Calculated properties

Formula	Symmetry	Case	experiment	Functional	Remark	Maximum zone-center phonon frequency (no LO-TO splitting) [cm-1]
La2CSe	P6_3/mmc, No. 194	-	-	PET-OMAD-S (machine-learned potential)	without LO-TO splitting	351
NiRu2W	I4/mmm, No. 139	-	-	r2SCAN meta-GGA	without LO-TO splitting	217
Al4GaN5	I4/m, No. 87	+1.5% uniaxial strain along [001]	-	DFT (PBEsol)	without LO-TO splitting	692
rock-salt InN	Fm-3m	-	InN (F-43m): highest zone-centre phonon = 457 cm⁻¹ (film, Raman scattering)	PET-OMAD-S (machine-learned potential)	without LO-TO splitting	295
In3RuBa	Pm-3m, No. 221	-	-	DFT (PBEsol)	without LO-TO splitting	261
HfTiSi	P4/nmm	+0.8% uniaxial strain along [110]	-	MACE-MPA-0 (machine-learned potential)	without LO-TO splitting	312
IrNaTe2	P6_3/mmc, No. 194	+0.75% biaxial strain in the (0001) plane	-	HSE06 hybrid DFT	without LO-TO splitting	187
rutile vanadium dioxide	-	-	VO2 (low-temperature phase, P21/c): highest zone-centre phonon = 710 cm⁻¹ (infrared-active, E perpendicular to a_m, infrared spectroscopy)	BEEF-vdW	without LO-TO splitting	654
Cd3Mg2Se3Te2	R3m, No. 160	-	-	SevenNet-0 (machine-learned potential)	without LO-TO splitting	283
Zn5HgMg2S8	P3m1, No. 156	-	-	DFT (PBEsol)	without LO-TO splitting	411
Heusler AlCo2Ti	Fm-3m, No. 225	-	-	DFT (PBEsol)	without LO-TO splitting	352
PNO2F6	Cmmm	at 2 GPa	-	PBEsol+D3	doubtful: it relaxed to a cell whose proportions differ from the given one's by over 8%; without LO-TO splitting	2374